Calculated properties

When ordered IrNi3Ge0.5Si1.5 (Pm) is calculated with SevenNet-l3i5 (machine-learned potential) (remark: without LO-TO splitting), the ω_max(Γ) is 420 cm-1.
When ordered Sn0.5GeSi1.5N4 (Pm) (+2.4% isotropic strain within the (010) plane) is calculated with PBE (remark: without LO-TO splitting), the ω_max(Γ) is 967 cm-1.
We ran PBEsol on Ge3SSe2 (P-3m1) (remark: without LO-TO splitting) and found that its ω_max(Γ) is 227 cm-1.
We ran PBEsol on ordered Sn0.25Ge0.25Si0.5O2 (Pm) (remark: without LO-TO splitting) and found that its ω_max(Γ) is 875 cm-1.
In the lab, Ge0.25Si0.75 (diamond-type random alloy, Fd-3m) shows a highest zone-centre phonon of 502 cm⁻¹ (film, 300 K, Raman scattering). We ran Tersoff (force field) on ordered Ge0.25Si0.75 (R3m) (-2% isotropic strain within the (0001) plane) (remark: without LO-TO splitting) and found that its ω_max(Γ) is 542 cm-1.
When CsCl-type ruthenium monosilicide (+3% isotropic strain within the (110) plane) is calculated with PET-MAD-S 1.6 (machine-learned potential) (remark: without LO-TO splitting), the ω_max(Γ) is 267 cm-1.
When cubic dirubidium selenide is calculated with PBE (remark: without LO-TO splitting), the ω_max(Γ) is 93 cm-1.
We ran MACE-MPA-0+D3(BJ) (machine-learned potential) on a two-dimensional crystal of ordered Hf0.75Ti0.25S2 (biaxial strain ε_∥ = +1%) (remark: without LO-TO splitting) and found that its ω_max(Γ) is 345 cm-1.